Simulation summary

| compound | symmetry | case | theory | computed band gap [eV] | experiment |
|---|---|---|---|---|---|
| tin monosulfide | Pnma | - | HSE06 hybrid DFT | 1.1 | band gap = 1.16 eV (orthorhombic (GeS-type, Pnma), single crystal, 20 K, x-polarised optical absorption) |
| ScAlN2 | R-3m | (10-10) surface, 4.4 Å film | GGA-PBEsol | 0.2 | - |
| ordered PbS0.25Se0.75 | P4/mmm | - | GGA-PBE | 0.3 | - |
| O4 Pb1 Ru1 | P-421m | (100) facet, 4.7 Å film | GGA-PBE | 0.3 | - |